Simulation summary

Mo1 N2 Zn1 (P6_3/mmc) by r2SCAN meta-GGA => average volume per atom 9.8 Å^3/atom
LiZn2AlSe4 (I-4) by r²SCAN+D3(BJ) => conduction-band effective mass 0.19 m0
B1 Ga3 Ti2 (Imm2) by r2SCAN meta-GGA (remark: doubtful: the cell and its end members may not have kept one structure) => alloy formation enthalpy from the P6/mmm parent compounds TiB2 and TiGa2 300.7 meV per atom
C5 Mo1 Nb2 W2 (P3m1) by PET-OMat-S (machine-learned potential) => lowest q = 0 optical phonon frequency ν_opt (minus sign if imaginary) 87.02 cm^-1
Cu1 Li5 O4 (C2/m), -1.5% equibiaxial strain in (100) by PBEsol+U => average volume per atom 9.4 Å^3/atom
Mn2 S4 Sn1 (Cmmm), +1.5% [010]/[100] shear strain by AM05 => magnetic moment per atom 0.00 Bohr magnetons per atom
WRuAl (P3112), on the lattice of WCuAl by r²SCAN+D3(BJ)+SOC => density of states within about 0.2 eV of the Fermi energy 0.628 states/eV per atom
hexagonal ZrO, +3.6% [0001]/[1-100] shear strain by r²SCAN+rVV10 => density of states within about 0.2 eV of the Fermi energy 0.030 states/eV per atom, strain energy 7.409 meV per atom, τ 5.155 GPa
AuNbF6 (Fm-3m) by SCAN+rVV10 => conduction-band effective mass 0.82 m0
C1 Ge4 Si1 (P3m1) by HSE06 hybrid DFT => computed band gap 0.00 eV
HgCdS2 (Cm) by Stillinger-Weber (force field) => lowest q = 0 optical phonon frequency ν_opt (minus sign if imaginary) 64.98 cm^-1
Cd1 Ga1 In1 O4 (R3m) by DFT (PBEsol) => lowest q = 0 optical phonon frequency ν_opt (minus sign if imaginary) 65.03 cm^-1
ordered Ga0.25Al0.75N (R-3m), uniaxial [1-100] strain of -1.5% by DFT (PBEsol) => strain energy 3.220 meV per atom, longitudinal stress in uniaxial tension (+) or compression (−) -8.005 GPa
Ag1 Ca8 Cu3 (P422) by r2SCAN meta-GGA => E_f -0.06 eV atom⁻¹
fcc Pt, under biaxial strain of +1% in the (110) plane, other dimensions fixed by r2SCAN meta-GGA => electron-phonon coupling parameter 0.757, mean free path of electrons at 300 K 4.573 nm; vs lab value: unstrained Pt (Fm-3m): electron–phonon coupling constant = 0.6 (empirical, from tunnelling, Tc and specific heat)
orthorhombic OsB2 (Pmmn), +1% biaxial strain in the (001) plane by HSE06 hybrid DFT => computed band gap 0.00 eV; vs lab value: unstrained OsB2 (Pmmn): band gap = 0 eV (a metal, no gap)